DFT results

theophrastite (H2NiO2), biaxial ε_∥ = -0.75%, (0001) plane by r²SCAN+rVV10 => calculated band gap 2.55 eV [measured: unstrained H2NiO2 (P-3m1): band gap 3.5 eV (powder, UV-Vis diffuse reflectance edge)]
trigonal CoNiSe2 in P-3m1, under biaxial strain of +2% in the (0001) plane, other dimensions fixed by GGA-PBEsol => calculated band gap 0.00 eV
tetragonal TlInClBr in P4mm by GW (G₀W₀@PBE) (remark: doubtful: the step to a band edge, which was taken from another method's bands, may not hold here) => calculated band gap 2.80 eV
hexagonal Zn2InAlO5 in P63/mmc, biaxial ε_∥ = +1%, (0001) plane by HSE06@PBE => calculated band gap 3.38 eV
trigonal Sc3B5N8 in P3m1 by r²SCAN+D3(BJ)-ATM+SOC => calculated band gap 0.00 eV
hexagonal silicon carbide in P-6m2 by PBEsol0 => calculated band gap 2.17 eV [measured: SiC (6H, P63mc): band gap 3.0 eV (indirect)]
GeSiO4 in Cmmm by GGA-PBEsol => calculated band gap 3.04 eV
monoclinic ScAl3O6 in Cm by PW91 => calculated band gap 4.10 eV